1. intermetallic Ti<sub>3</sub>W<sub>4</sub> (space group R-3m, rhombohedral): PET-OMAD-S (machine-learned potential) bulk elastic modulus 197 GPa
2. Ba2La2SiGe3 (space group Cm): MACE-MPA-0 (machine-learned potential) bulk elastic modulus 36 GPa
3. BeZn<sub>3</sub>SeS<sub>3</sub> (space group R3m, rhombohedral): DFT (r2SCAN) bulk elastic modulus 79 GPa
4. MnRhAs (manganese rhodium arsenide) (space group P6<sub>3</sub>mc, hexagonal): PET-OMat-S (machine-learned potential) bulk elastic modulus 119 GPa; vs measured: MnRhAs (P-62m): bulk modulus 117.2 GPa (high-pressure X-ray diffraction)
5. Sr<sub>2</sub>SiO<sub>4</sub> (space group Fddd, orthorhombic): MACE-MPA-0 (machine-learned potential) bulk elastic modulus 84 GPa
6. HgSe (mercury selenide) (space group Cmc2<sub>1</sub>, orthorhombic): SOGGA bulk elastic modulus 53 GPa; vs measured: HgSe (F-43m): bulk modulus 51.66 GPa (ultrasonic elastic constants)
7. intermetallic Pt<sub>4</sub>Pd<sub>5</sub>Zn<sub>4</sub> (space group I4/m, tetragonal): DFT (PBEsol) bulk elastic modulus 201 GPa
8. Sr<sub>2</sub>CN<sub>2</sub>F<sub>2</sub> (space group P-3m1, trigonal): SevenNet-l3i5+D3(BJ) (machine-learned potential) bulk elastic modulus 54 GPa